We ran PET-MAD-S 1.6 (machine-learned potential) on Al6N5Sb (space group P3m1) and found that its E_form is -1.26 eV atom⁻¹. When MoGeSi (space group Cm) is calculated with MACE-MPA-0 (machine-learned potential), the V/N is 14.5 Å^3/atom. When wurtzite BP (space group P63mc) (+3% uniaxial strain along [11-20]) is calculated with MACE-MPA-0 (machine-learned potential), the frequency of the lowest Γ-point optical mode (negative values denote imaginary frequencies) is 192.0 1/cm. When ordered CdS0.25Te0.75 (space group Pmm2) is calculated with GGA-PBEsol, the E_form is -0.42 eV atom⁻¹. We ran GGA-PBE on IrP2 (space group P21/c) and found that its E_form is -0.74 eV atom⁻¹. When Pb2W (space group P6422) (fixed WSn2 cell) is calculated with GGA-PBE, the C44 is 45.65 GPa, the polycrystalline Poisson's ratio ν (Hill average) is 0.342, the polycrystalline longitudinal elastic wave velocity v_l is 3.953 km s⁻¹, the transverse wave speed c_T in a polycrystalline solid is 1.936 km s⁻¹ and the Debye temperature (elastic) is 238.8 K. When 14H-SiC (space group P3m1) (+1.5% biaxial strain in the (10-10) plane) is calculated with PBE+D2, the computed band-gap energy is 1.63 eV. As measured, unstrained SiC (4H, P63mc) has a band gap of 3.28 eV. When TaAlSr2O6 (space group P4/mmm) (+1.2% shear deformation between [001] and [100]) is calculated with revPBE (remark: doubtful), the hole conductivity effective mass (directional harmonic mean) is 1.289 m_e. We ran GGA-PBEsol on ordered Si2.5Ge0.5N4 (space group Pm) (+1.2% uniaxial deformation along [010]) and found that its cell parameter a is 7.660 Å, its unit-cell parameter b is 2.974 Å, its c lattice constant is 7.683 Å, its theoretical density is 3.554 g/cc, its average nearest-neighbor distance is 1.743 Å and its shortest bond length from N to its first coordination sphere is 1.721 Å. When 1T-GeSe2 (space group P-3m1) (fixed SnSe2 cell) is calculated with DFT-LDA, the avg. Fermi velocity v_F is 3.208 10⁵ m/s. We ran PBE+D3(BJ) on TiS2 (space group P-3m1) (-1.2% equibiaxial strain in (0001)) and found that its (0001) out-of-plane strain is 0.512 %. When Cu4Zn4AsP3 (space group P-43m) is calculated with GGA-PBEsol (remark: doubtful: it includes the strain energy of another functional's geometry), the E_form is -0.05 eV atom⁻¹. When InGa3B2As6 (space group P3m1) is calculated with PET-OMAD-S (machine-learned potential), the frequency of the lowest Γ-point optical mode (negative values denote imaginary frequencies) is 33.00 1/cm. When Ti3La2Li2O10 (space group I4/mmm) (+1% equibiaxial strain in (110)) is calculated with GGA-PBEsol, the computed direct band gap is 2.163 eV. Measurements on unstrained Ti3La2Li2O10 (I4/mmm) find a band gap of 3.64 eV (powder). When Si2CGe (space group R3m) is calculated with r2SCAN meta-GGA, the total density of states (TDOS) at E_F is 0.161 states/eV per atom and the avg. Fermi velocity v_F is 6.398 10⁵ m/s. When InBPAs (space group R3m) is calculated with PET-MAD-S 1.6 (machine-learned potential), the E_form is 0.00 eV atom⁻¹. When Zr3Ge3N8 (space group R3) is calculated with HSE06@PBE, the computed band-gap energy is 2.19 eV. When Cd3SeTe2 (space group P-3m1) is calculated with SevenNet-l3i5 (machine-learned potential), the V/N is 27.1 Å^3/atom. We ran SevenNet-l3i5 (machine-learned potential) on Ni2CoCu (space group F-43m) and found that its E_form is 0.14 eV atom⁻¹. When ScInZn3O6 (space group R3m) (fixed Zn3InAlO6 cell) is calculated with r2SCAN meta-GGA, the average nearest-neighbor distance is 1.939 Å and the ⟨d⟩ from the Sc site to its 5 NNs is 1.961 Å. When Mg2CaSb2 (space group P-3m1) (-0.75% equibiaxial strain in (0001)) is calculated with GGA-PBEsol, the cell parameter a is 4.608 Å, the c lattice constant is 7.501 Å, the theoretical density is 4.000 g/cc, the average nearest-neighbor distance is 2.906 Å, the shortest bond length from Mg to its first coordination sphere is 2.828 Å and the longest Mg–X distance (X = first-shell neighbor) is 2.916 Å. In experiments on unstrained Mg2CaSb2 (Al2CaSi2 type, P-3m1), the density is 3.95 g/cm³ (direct density measurement). In experiments on unstrained Mg2CaSb2 (P-3m1), a = 4.649, c = 7.561 Å (polycrystal, powder X-ray diffraction). We ran DFT-LDA on Ga3In3As5Sb (space group Cm) (+0.75% uniaxial deformation along [010]) and found that its V/N is 25.8 Å^3/atom. When Pt5SSe6Te3 (space group P3m1) (-1% equibiaxial strain in (0001)) is calculated with r2SCAN+D3(BJ), the V/N is 22.1 Å^3/atom. We ran HSE06@PBE on K2Sb2Al2O7 (space group P-3m1) (+1.2% shear deformation between [1-100] and [0001]) and found that its computed band-gap energy is 4.46 eV. When PtHfSi2 (space group Pmc21) is calculated with r2SCAN meta-GGA, the longest Pt–X distance (X = first-shell neighbor) is 2.635 Å. When an isolated sheet of Si is calculated with DFT-LDA, the average in-plane Young's modulus of the sheet is 70.14 N/m. We ran revPBE on Ti4TaZr3Si8 (space group Pmm2) and found that its DOS within ~0.4 eV of E_F is 0.581 states/eV per atom. When Ni3CoSi8 (space group Cmmm) is calculated with GFN1-xTB (tight binding), the V/N is 14.5 Å^3/atom. We ran PBE+D3(BJ) on MoSSe (space group P-3m1) (-1.5% equibiaxial strain in (0001)) and found that its cell parameter a is 3.164 Å, its c lattice constant is 12.48 Å, its theoretical density is 6.353 g/cc, its average nearest-neighbor distance is 2.434 Å, its shortest bond length from Mo to its first coordination sphere is 2.394 Å and its longest Mo–X distance (X = first-shell neighbor) is 2.515 Å. We ran DFT-LDA on In3P2As (space group P3m1) and found that its E_form is -0.21 eV atom⁻¹. We ran GGA-PBEsol on CuAu-I ordered GaInAs2 (space group P-4m2) (at 1.5 GPa) and found that its V/N is 24.8 Å^3/atom. We ran PW91 on cubic ZrN (remark: doubtful) and found that its avg. Fermi velocity v_F is 9.951 10⁵ m/s.